Simulation summary

## La3AgO6 (space group P2/m)
MACE-MPA-0 (machine-learned potential) results
volume: 15.9 Å³ per atom

## InGaS3 (space group P6_3/mmc)
vdW-DF3-opt2 results
volume: 21.4 Å³ per atom

## ordered ZnS0.4Te0.6 (space group Imm2)
DFT-HSE06 results
volume: 25.1 Å³ per atom

## ZrAgAl (space group P-6m2), +1.5% axial strain in the [0001] direction
LAK results
volume: 19.6 Å³ per atom

## ordered K2S0.5Se0.5 (space group R-3m)
DFT-r2SCAN results
volume: 35.8 Å³ per atom

## AgCuBr6 (space group P312)
DFT-r2SCAN results
volume: 25.6 Å³ per atom

## V2MoTe6 (space group C2/m), -2.25% axial strain in the [010] direction
DFT (LDA) results
volume: 23.7 Å³ per atom

## Ti2ZnIn (space group P4/mmm)
PET-MAD-S 1.6 (machine-learned potential) results
volume: 17.0 Å³ per atom

## SrTaN2 (space group R-3m)
AM05 results
volume: 12.9 Å³ per atom

## Cu2SiO4 (space group I-42d), -0.8% biaxial strain in the (001) plane
DFT-PBEsol results
volume: 11.1 Å³ per atom

## NaRb2TlBr6 (space group R-3)
SevenNet-0 (machine-learned potential) results
volume: 36.6 Å³ per atom

## TiAu2 (space group I4/mmm), +1.6% uniaxial strain along [100]
DFT-PBEsol results
volume: 16.4 Å³ per atom
observed: unstrained TiAu2 (I4/mmm): volume = 16.74 Å³/atom (diffraction)